Calculated properties

## hexagonal CrVAs2Cl2 [P-6m2, no. 187], fixed CrTaAs2Cl2 cell
DFT-LDA results
net spin moment: 0.07 μ_B/atom

## NbVNaKO<sub>6</sub> [No. 47], using the KNaTaNbO<sub>6</sub> cell parameters
rSCAN results
calculated direct band gap: 0.684 eV

## Cs2PtI6 [Fm-3m]
DFT (PBEsol) results
electron effective mass m*: 0.32 mₑ

## bismuth tellurium chloride, two-dimensional (2D) nanosheet, uniaxial Δa/a<sub>0</sub> = +1.6% at fixed transverse dimensions, with a the shortest lattice vector
DFT (PBEsol) results
calculated bandgap energy: 1.72 eV

## SiGe [No. 160], +1% biaxial strain parallel to (0001), zero out-of-plane strain
Tersoff (force field) results
lowest Γ-point phonon frequency excluding acoustic modes (imaginary reported as negative): 170.0 cm^-1

## Zn<sub>4</sub>Se<sub>3</sub>Te [No. 8]
MACE-MPA-0+D3(BJ) (machine-learned potential) results
shear modulus (VRH average): 23.70 GPa
Young's modulus (Voigt–Reuss–Hill average): 62.77 GPa

## Zr3TiN2 [Imma], Imm2 order
PET-MAD-S 1.6 (machine-learned potential) results
E<sub>f</sub>: -1.40 eV/atom

## NaCl-type mercury(II) sulfide, initial structure: rock salt
PET-OMAD-S (machine-learned potential) results
remark: doubtful: it includes the strain energy of another functional's geometry
E<sub>f</sub>: -0.07 eV/atom
lab value: HgS (cinnabar, P3121): formation enthalpy = -58.155 kJ/mol (298.15 K)

## CdCl2 [R-3m]
PBE0@PBE results
calculated direct band gap: 5.685 eV
lab value: band gap = 6.4 eV (single crystal, near-normal-incidence reflectance)

## Zr<sub>2</sub>SrBaO<sub>6</sub> [No. 38], uniaxial strain ∥ [010]: +1.5%
DFT (PBEsol) results
maximum distance from Sr to its first-shell neighbors: 3.162 Å
average transverse strain: -0.404 %

## tetragonal BaO2 [I4/mmm], -1.5% uniaxial strain along [110]
DFT (PBE) results
mean atomic volume: 16.9 Å³/atom
lab value: unstrained BaO2 (I4/mmm): volume = 16.33 Å³/atom (diffraction)

## rock-salt zinc monoxide
DFT (PBEsol) results
lattice parameter along the a axis: 4.266 Å
lab value: a = 4.28 Å (NaCl type)